spinel HgCr2S4: theory against experiment

Curie-Weiss temperature
- measured: 137 K (spinel)
- calculated, r²SCAN: 245 K

Lattice constant a
- measured: 10.206 Å (spinel)
- measured: 10.237 Å (spinel)
- measured: 10.252 Å (normal cubic spinel, 300 K, powder XRD)
- calculated, rVV10: 10.38 Å
- calculated, r²SCAN: 10.3 Å
- calculated, vdW-DF-cx: 10.21 Å
- calculated, rev-vdW-DF2: 10.27 Å
- calculated, vdW-DF2: 10.62 Å
- calculated, HSE06: 10.29 Å
- calculated, BLYP: 10.54 Å
- calculated, PBE: 10.34 Å
- calculated, PBEsol: 10.17 Å
- calculated, r2SCAN0: 10.28 Å
- calculated, LDA: 10.03 Å
- calculated, optB88-vdW: 10.33 Å
- calculated, optB86b-vdW: 10.26 Å
- calculated, PBE0: 10.28 Å

Net moment
- measured: 0.757 μB (saturation moment per atom, spinel, 4 K)
- calculated, LDA: 0.849 μB/atom
- calculated, r²SCAN: 0.857 μB/atom
- calculated, optB88-vdW: 0.857 μB/atom
- calculated, PBE: 0.857 μB/atom
- calculated, r2SCAN+D4: 0.857 μB/atom
- calculated, PBE+U: 0.857 μB/atom
- calculated, RPBE: 0.857 μB/atom
- calculated, revTPSS: 0.856 μB/atom
- calculated, PBE0: 0.857 μB/atom
- calculated, HSE06: 0.857 μB/atom
- calculated, r2SCANh: 0.857 μB/atom
- calculated, PBEsol: 0.854 μB/atom
- calculated, rev-vdW-DF2: 0.857 μB/atom
- calculated, OFR2: 0.857 μB/atom